According to PBE+D3(BJ), Bi3SbSeTe5 (Cm) (-1% biaxial strain in the (100) plane) has a mean atomic volume of 32.0 A^3/atom.
At the GGA-PBE level, KSrAu2Al2 (Cm) shows a mean atomic volume of 25.2 A^3/atom.
According to r²SCAN, Cd₃S₂Te (P3̄m1) has a mean atomic volume of 22.8 A^3/atom.
At the RPBE+D3 level, AlBNP (P-6m2) (+1% uniaxial strain along [11-20]) shows a mean atomic volume of 14.6 A^3/atom.
At the GGA-PBEsol level, Na2TaNbO6 (R-3) shows a mean atomic volume of 11.9 A^3/atom.
At the GGA-PBEsol level, hcp Li (P63/mmc) shows a mean atomic volume of 20.2 A^3/atom. Experimentally, it has a volume of 21.34 Å³/atom (78 K, diffraction).
According to DFT-LDA, MnP-type PtGe (Pnma) has a mean atomic volume of 15.8 A^3/atom. When it is measured, the volume is 16.14 Å³/atom (diffraction).
At the SevenNet-l3i5 (machine-learned potential) level, BaSrCuO₃ (Imm2) shows a mean atomic volume of 16.3 A^3/atom.
At the MACE-MPA-0 (machine-learned potential) level, ZrTaC₂ (Pmm2) (-1% isotropic strain within the (010) plane) shows a mean atomic volume of 12.4 A^3/atom.
At the MACE-MPA-0 (machine-learned potential) level, In4Al2NSb5 (P3m1) shows a mean atomic volume of 30.6 A^3/atom.
At the PET-MAD-S 1.6+D3(BJ) (machine-learned potential) level, Al₈Te₄Se₃S (P3m1) (-3.6% isotropic strain within the (0001) plane) shows a mean atomic volume of 26.0 A^3/atom.
At the PET-OMAD-S (machine-learned potential) level, LaAgSb₂ (P4/nmm) (-2.4% isotropic strain within the (100) plane) shows a mean atomic volume of 24.8 A^3/atom.
At the r²SCAN level, Pt₅PdGe₂Si (Amm2) shows a mean atomic volume of 15.1 A^3/atom.
According to PET-MAD-S 1.6 (machine-learned potential), theta-Al₂O₃ (+1% isotropic strain within the (001) plane) has a mean atomic volume of 9.5 A^3/atom. Experimentally, unstrained Al2O3 (C2/m) has a volume of 9.37 Å³/atom (diffraction).
According to r²SCAN, Mg₅Se₂Te₃ (C2/m) has a mean atomic volume of 24.0 A^3/atom.
At the GGA-PBEsol level, NaLaZr₂O₆ (Imm2) shows a mean atomic volume of 13.4 A^3/atom.
At the r2SCAN+rVV10 level, Sc₂GeSiO₇ (Cm) (+0.8% isotropic strain within the (001) plane) shows a mean atomic volume of 12.0 A^3/atom.
At the GGA-PBEsol level, Pd₂NiSi₆ (I4/mmm) shows a mean atomic volume of 14.9 A^3/atom.
According to GGA-PBE, Y₃Pd₄ (R3̄) (under an applied pressure of 1 GPa) has a mean atomic volume of 20.7 A^3/atom.
At the GGA-PBE level, ErAgOS (I4̄m2) shows a mean atomic volume of 18.0 A^3/atom.
According to GGA-PBE, GaAl3N4 (Pm) has a mean atomic volume of 10.9 A^3/atom.
According to PET-MAD-S 1.6 (machine-learned potential), Pb2ZrSnO6 (P4mm) (-1% biaxial strain in the (110) plane) has a mean atomic volume of 14.0 A^3/atom.
According to PET-OMAD-S (machine-learned potential), Na₅AgTe₃ (P6̄2m) has a mean atomic volume of 32.1 A^3/atom.
According to GGA-PBE, Sc₂TaNbSe₆ (R3) (+3% isotropic strain within the (0001) plane) has a mean atomic volume of 23.4 A^3/atom.
At the r²SCAN level, corundum-type Ga₂O₃ (+2.4% isotropic strain within the (0001) plane) shows a mean atomic volume of 9.9 A^3/atom. In experiments on unstrained Ga2O3 (C2/m), the volume is 10.44 Å³/atom (273 K, diffraction).
According to GGA-PBEsol, CdZn₃O₄ (Pm) has a mean atomic volume of 12.9 A^3/atom.
At the SevenNet-l3i5 (machine-learned potential) level, Hg₂Zn₃O₅ (R3m) shows a mean atomic volume of 14.5 A^3/atom.
At the GFN1-xTB (tight binding) level, SiSn (P3m1) shows a mean atomic volume of 27.2 A^3/atom.
According to GGA-PBE, GeSiN₂O (Cm) (under uniaxial strain of -3% in the [010] direction) has a mean atomic volume of 13.0 A^3/atom.
According to EAM (force field), L10 NiFe (P4/mmm) has a mean atomic volume of 11.3 A^3/atom. Measurements on it find a volume of 11.49 Å³/atom (diffraction).
According to rSCAN, CuAu-I GaAlAs₂ (-1% isotropic strain within the (001) plane) has a mean atomic volume of 22.6 A^3/atom.
According to GGA-PBEsol, NaLiNb₂O₆ (R3) (under uniaxial strain of -0.8% in the [0001] direction) has a mean atomic volume of 11.3 A^3/atom.